Computed values

| Crystal | Symmetry | Case | Theory | Remark | Result | expt. |
|---|---|---|---|---|---|---|
| Ru2 Y1 Zn3 | P6/mmm, no. 191 | - | OFR2 | - | N(E) within ~0.2 eV of E$_F$ 0.748 states/eV per atom | - |
| Ag1 Cu3 | Pmm2, no. 25 | - | HSE06 | doubtful | average Fermi velocity 11.47 10⁵ m/s | - |
| Bi2 O1 S2 | P4/nmm, no. 129 | at 4 GPa | HSE06+D3 | - | relative change in volume ΔV/V$_0$ -5.274 % | - |
| Ge3 Mo1 Si1 V1 | Cm, no. 8 | - | PBEsol | - | formation enthalpy -0.30 eV/atom | - |
| Ba4AgP | P2/m | - | r²SCAN | - | average volume per atom 51.2 Å³/atom | - |
| As4 Cd1 Si2 Zn1 | I$\bar{4}$, no. 82 | - | PBEsol+D3 | - | c$_{13}$ 64.21 GPa; c$_{33}$ 103.3 GPa; c$_{44}$ 48.62 GPa; ν$_H$ 0.302; v$_L$ (polycrystal) 5.080 km/s; shear sound speed (polycrystalline) 2.703 km/s | - |
| alpha-silver gallium oxide | - | - | SevenNet-0 (machine-learned potential) | - | c$_{44}$ 14.21 GPa; ν$_H$ 0.360 | - |
| ordered GaSe$_{0.75}$S$_{0.25}$ | P6$_3$mc, no. 186 | +2.4% uniaxial strain along [1-100], other dimensions held | r2SCAN+D3(BJ) | - | calculated band-gap energy 1.30 eV | - |
| PtNO2F6 | Cmmm | - | r2SCAN+D3(BJ) | - | average volume per atom 12.4 Å³/atom | - |
| Pd2 Si1 | I4/mmm, no. 139 | +3.38% shear strain between [100] and [001] | SCAN | doubtful | average Fermi velocity 8.256 10⁵ m/s | - |
| P1 Se1 U1 | P4/nmm, no. 129 | - | rVV10 | - | average volume per atom 22.0 Å³/atom | volume = 21.30 Å³/atom (diffraction) |
| Bi2 In1 La1 O6 | R3, no. 146 | - | HSE06 | - | average volume per atom 16.2 Å³/atom | - |
| Y4GeBiSe2 | Imma | at 1 GPa | PBEsol | - | average volume per atom 25.1 Å³/atom | - |
| Co1 Ge1 Sc2 Sn1 | C2/m, no. 12 | - | HSE06 | - | calculated band-gap energy 0.00 eV | - |
| S6 Ta3 W1 | R3, no. 146 | +2.4% uniaxial strain along [11-20], other dimensions held | MS-PBEl | - | N(E) within ~0.2 eV of E$_F$ 0.536 states/eV per atom | - |
| tetragonal indium monotelluride | I4/mcm, no. 140 | +2.4% uniaxial strain along [001], other dimensions held | PBEsol | - | strain energy 3.320 meV per atom; applied uniaxial stress (σ > 0 for tension) 1.373 GPa | - |